We ran r2SCAN and HSE06 on orthorhombic CoNa2Se2 (space group Ibam) and found that its clamped-ion dielectric permittivity ε(∞) is 4.78, its lattice contribution to the static dielectric constant is 4.72, its real part of the refractive index is 2.19, its linear birefringence is 0.275, its electronic zero-frequency reflectivity R(0) is 0.139 and its electronic polarisability is 15.3 Å³ per formula unit.
When monoclinic BBiO5Ti (space group C2/c) is calculated with r²SCAN (remark: has imaginary modes), the clamped-ion dielectric permittivity ε(∞) is 6.08, the real part of the refractive index is 2.47, the linear birefringence is 0.084, the electronic zero-frequency reflectivity R(0) is 0.179, the electronic polarisability is 13.0 Å³ per formula unit and the wavenumber of the highest-lying longitudinal polar phonon is 953 1/cm.
When Cd3Te2S (space group P3m1) is calculated with r2SCAN and r2SCAN+rVV10, the clamped-ion dielectric permittivity ε(∞) is 7.12, the lattice contribution to the static dielectric constant is 3.51, the real part of the refractive index is 2.67, the linear birefringence is 0.012, the electronic zero-frequency reflectivity R(0) is 0.207 and the electronic polarisability is 30.0 Å³ per formula unit.
We ran r²SCAN on orthorhombic Ba4InNbO8 (space group Cmmm) and found that its clamped-ion dielectric permittivity ε(∞) is 4.20, its lattice contribution to the static dielectric constant is 21.7, its real part of the refractive index is 2.05, its linear birefringence is 0.025, its electronic zero-frequency reflectivity R(0) is 0.119 and its electronic polarisability is 28.6 Å³ per formula unit.
When triclinic AlGaSe3TeZn (space group P1) is calculated with HSE, the clamped-ion dielectric permittivity ε(∞) is 6.49, the real part of the refractive index is 2.55, the linear birefringence is 0.045, the electronic zero-frequency reflectivity R(0) is 0.190 and the electronic polarisability is 27.5 Å³ per formula unit.
When trigonal Al2F9Sc (space group P-3m1) is calculated with HSE, the clamped-ion dielectric permittivity ε(∞) is 1.91, the real part of the refractive index is 1.38, the linear birefringence is 0.005, the electronic zero-frequency reflectivity R(0) is 0.026 and the electronic polarisability is 8.69 Å³ per formula unit.
When monoclinic yttrium sesquioxide is calculated with HSE, the clamped-ion dielectric permittivity ε(∞) is 3.83, the real part of the refractive index is 1.96, the linear birefringence is 0.036, the electronic zero-frequency reflectivity R(0) is 0.105 and the electronic polarisability is 7.96 Å³ per formula unit. Experimentally, it has a refractive index of 1.97 (B, at 589 nm). Experimentally, Y2O3 (Ia-3) has an electronic permittivity of 3.7 (square of refractive index).
When orthorhombic zinc selenite (ZnSeO3) (space group Pbca) is calculated with HSE, the clamped-ion dielectric permittivity ε(∞) is 3.31, the real part of the refractive index is 1.82, the linear birefringence is 0.165, the electronic zero-frequency reflectivity R(0) is 0.084 and the electronic polarisability is 7.01 Å³ per formula unit.
When trigonal Mo2S2Se4W (space group P3m1) is calculated with HSE, the clamped-ion dielectric permittivity ε(∞) is 11.2, the real part of the refractive index is 3.35, the linear birefringence is 1.493, the electronic zero-frequency reflectivity R(0) is 0.292 and the electronic polarisability is 33.8 Å³ per formula unit.
We ran r²SCAN on triclinic Ca2Li2O13Si5 (space group P-1) and found that its clamped-ion dielectric permittivity ε(∞) is 2.58, its lattice contribution to the static dielectric constant is 4.55, its real part of the refractive index is 1.60, its linear birefringence is 0.013, its electronic zero-frequency reflectivity R(0) is 0.054 and its electronic polarisability is 22.0 Å³ per formula unit.
We ran r²SCAN on rocksalt baria (space group Fm-3m) and found that its clamped-ion dielectric permittivity ε(∞) is 3.88, its lattice contribution to the static dielectric constant is 55.4, its real part of the refractive index is 1.97, its linear birefringence is 0.000, its electronic zero-frequency reflectivity R(0) is 0.107 and its electronic polarisability is 4.98 Å³ per formula unit. Measurements on it find an electronic permittivity of 4 (square of refractive index) and a refractive index of 1.9841 (cubic, single crystal, at 589 nm, 298 K).
When orthorhombic MnO4Sb (space group Cmmm) is calculated with HSE, the clamped-ion dielectric permittivity ε(∞) is 4.38, the real part of the refractive index is 2.09, the linear birefringence is 0.362, the electronic zero-frequency reflectivity R(0) is 0.125 and the electronic polarisability is 8.64 Å³ per formula unit.
We ran HSE on monoclinic CrF4In (space group C2/c) and found that its clamped-ion dielectric permittivity ε(∞) is 3.65, its real part of the refractive index is 1.91, its linear birefringence is 0.184, its electronic zero-frequency reflectivity R(0) is 0.098 and its electronic polarisability is 9.59 Å³ per formula unit.
When orthorhombic Ba4SeTe3 (space group Cmmm) is calculated with HSE, the clamped-ion dielectric permittivity ε(∞) is 5.13, the real part of the refractive index is 2.27, the linear birefringence is 0.002, the electronic zero-frequency reflectivity R(0) is 0.150 and the electronic polarisability is 45.8 Å³ per formula unit.
When BFeMg2O5 ludwigite is calculated with HSE, the clamped-ion dielectric permittivity ε(∞) is 3.47, the real part of the refractive index is 1.86, the linear birefringence is 0.096, the electronic zero-frequency reflectivity R(0) is 0.091 and the electronic polarisability is 9.26 Å³ per formula unit. Experiment gives BFeMg2O5 (Pbam) a refractive index of 1.85 (ludwigite, at 589 nm, least principal value).
When tetragonal Al2MgSe4 (space group I-42m) is calculated with HSE, the clamped-ion dielectric permittivity ε(∞) is 4.97, the real part of the refractive index is 2.23, the linear birefringence is 0.073, the electronic zero-frequency reflectivity R(0) is 0.145 and the electronic polarisability is 23.7 Å³ per formula unit.
When cubic BiRhSe (space group P213) is calculated with r²SCAN, the clamped-ion dielectric permittivity ε(∞) is 27.1, the lattice contribution to the static dielectric constant is 7.91, the real part of the refractive index is 5.20, the linear birefringence is 0.000, the electronic zero-frequency reflectivity R(0) is 0.459 and the electronic polarisability is 13.6 Å³ per formula unit.
We ran HSE on monoclinic AgMnO2 (space group C2/m) and found that its clamped-ion dielectric permittivity ε(∞) is 5.83, its real part of the refractive index is 2.42, its linear birefringence is 0.357, its electronic zero-frequency reflectivity R(0) is 0.172 and its electronic polarisability is 7.43 Å³ per formula unit.
We ran HSE on orthorhombic CsF3H2 (space group P212121) and found that its clamped-ion dielectric permittivity ε(∞) is 1.89, its real part of the refractive index is 1.38, its linear birefringence is 0.001, its electronic zero-frequency reflectivity R(0) is 0.025 and its electronic polarisability is 5.21 Å³ per formula unit.
When tetragonal Pt4Sb4Ti2Zr (space group I-42m) is calculated with HSE, the clamped-ion dielectric permittivity ε(∞) is 16.1, the real part of the refractive index is 4.01, the linear birefringence is 0.093, the electronic zero-frequency reflectivity R(0) is 0.361 and the electronic polarisability is 48.2 Å³ per formula unit.
We ran r²SCAN on rhombohedral HgMgO2 (space group R-3m) and found that its clamped-ion dielectric permittivity ε(∞) is 4.84, its lattice contribution to the static dielectric constant is 3.37, its real part of the refractive index is 2.20, its linear birefringence is 0.262, its electronic zero-frequency reflectivity R(0) is 0.141 and its electronic polarisability is 7.14 Å³ per formula unit.
We ran r2SCAN and r2SCAN+rVV10 on orthorhombic tungsten dioxydifluoride (WO2F2) (space group Pmc21) (remark: has imaginary modes) and found that its clamped-ion dielectric permittivity ε(∞) is 2.64, its lattice contribution to the static dielectric constant is 2.96, its real part of the refractive index is 1.62, its linear birefringence is 0.360, its electronic zero-frequency reflectivity R(0) is 0.057 and its electronic polarisability is 8.09 Å³ per formula unit.
When orthorhombic tellurium(IV) oxide (TeO2) (space group Ima2) is calculated with r²SCAN, the clamped-ion dielectric permittivity ε(∞) is 4.47, the lattice contribution to the static dielectric constant is 11.8, the real part of the refractive index is 2.12, the linear birefringence is 0.373, the electronic zero-frequency reflectivity R(0) is 0.128 and the electronic polarisability is 6.50 Å³ per formula unit. Experiment gives TeO2 (alpha, tetragonal paratellurite, P41212) an electronic permittivity of 5.38 (single crystal, along c, 300 K, FT-IR reflectance). Experiment gives TeO2 (phase not stated) a refractive index of 2.26 (at 633 nm, circularly polarised light). Experiment gives TeO2 (tellurite, Pbca) a size of the birefringence of 0.35 (single crystal, at 671 nm).
We ran HSE on monoclinic La2ScSe6Y (space group P21/c) and found that its clamped-ion dielectric permittivity ε(∞) is 7.26, its real part of the refractive index is 2.69, its linear birefringence is 0.079, its electronic zero-frequency reflectivity R(0) is 0.210 and its electronic polarisability is 43.3 Å³ per formula unit.